InGaAlBAs2N2 in P1 by DFT (PBEsol) → E_f -0.25 eV atom⁻¹
cubic thorium(IV) oxide, external pressure of 9 GPa by DD-RSH-CAM → theoretical E_g 7.25 eV [lab value: ThO2 (Fm-3m) at ambient pressure: band gap = 5.75 eV]
AgInTeSe in I2_12_12_1 by r2SCAN+D3(BJ) → E_f -0.41 eV atom⁻¹
MgZn2SSe2 in Cm by r2SCAN meta-GGA → V/N 22.7 Å^3/atom
Zn3Ta2O8 in Cmce by LDA+U → conduction-band effective mass 0.47 m_e
Ti2Co3Al in R-3m by HSE06 hybrid DFT → V/N 12.4 Å^3/atom
TiNbC in Cm by DFT (PBEsol) → V/N 13.2 Å^3/atom
Y3Ir2Zn in P4/mmm, on the lattice of Y3Ir2Au by DFT (PBEsol) → direction-averaged Drude plasma frequency 4.191 eV, in-plane Drude plasma frequency 4.592 eV, ω_p ∥ c 3.246 eV, product of resistivity and electron mean free path, averaged over directions 14.10 10⁻¹⁶ Ω m², (ρλ)_ab 11.79 10⁻¹⁶ Ω m², bulk resistivity × MFP, c direction 23.17 10⁻¹⁶ Ω m²
TaMoVCrC2 in P4mm, -2% [110] uniaxial strain by PET-OMat-S (machine-learned potential) → minimum optical phonon frequency ω_min at the Γ point (imaginary modes negative) 133.6 cm^-1
3R-niobium(IV) selenide in R3m by vdW-DF3-opt2 → V/N 21.8 Å^3/atom [lab value: volume = 21.62 Å³/atom (diffraction)]
2H-WSe2 in P63/mmc by DFT-LDA → theoretical E_g 0.84 eV [lab value: band gap = 1.2 eV (n-type)]
nickel(II) stannate in R-3, -2.25% [11-20] uniaxial strain by PET-OMat-S (machine-learned potential) → V/N 11.4 Å^3/atom
vanadous chloride in C2/m, sheared by +1.5% between the [010] and [001] axes by PET-OMat-S+D3(BJ) (machine-learned potential) (remark: doubtful: it relaxed to a cell whose proportions differ from the given one's by over 8%) → maximum phonon frequency at Γ (simulation cell) 290.8 cm^-1, strain energy per atom 0.091 meV atom⁻¹, shear stress τ 0.096 GPa
HgCdSn2Se4 in C2/m by HSE06 hybrid DFT (remark: doubtful: the result may owe much to the strain of another method's geometry) → theoretical E_g 0.41 eV
Ba2CaB2Te2Se4 in P-1 by r2SCAN meta-GGA → V/N 30.9 Å^3/atom
Zr2TiPt3GeSi2 in Imm2, sheared by +1.5% between the [010] and [001] axes by r2SCAN meta-GGA (remark: without LO-TO splitting) → top zone-centre optical mode 339 cm^-1
Mg3N2 in R-3c by DFT (PBEsol) → E_f -0.80 eV atom⁻¹ [lab value: Mg3N2 (Ia-3): formation enthalpy = -0.956 eV/atom (298 K)]
HfNb2Te6 in P-31m by HISS → theoretical E_g 0.00 eV
V4CrMo3 in Fmmm by SevenNet-0 (machine-learned potential) (remark: doubtful: it relaxed to a cell whose proportions differ from the given one's by over 8%) → minimum optical phonon frequency ω_min at the Γ point (imaginary modes negative) 56.82 cm^-1
RbMgAs in P4/nmm by PET-OMat-S (machine-learned potential) (remark: without LO-TO splitting) → top zone-centre optical mode 278 cm^-1
Pd2AgZn in Fm-3m, external pressure of 16 GPa by DFT-LDA → minimum optical phonon frequency ω_min at the Γ point (imaginary modes negative) 183.1 cm^-1
ScNiC2 in Amm2 by DFT (PBEsol) → average DOS within approximately ±0.2 eV of the Fermi level 0.360 states/eV per atom, average band velocity magnitude at E_F 3.036 10⁵ m/s, isotropic shear modulus μ (Hill approximation) 105.2 GPa, VRH-averaged elastic modulus E 265.7 GPa, Poisson's ratio (Voigt–Reuss–Hill average) 0.262, longitudinal wave velocity of the polycrystalline aggregate 7.992 km/s
FePtNi in I4mm, +0.8% biaxial strain in the (110) plane by r2SCAN meta-GGA → V/N 12.9 Å^3/atom
SrSnS3 in Pnma, constrained to the CaSnS3 lattice by HSE06 hybrid DFT → theoretical E_g 1.74 eV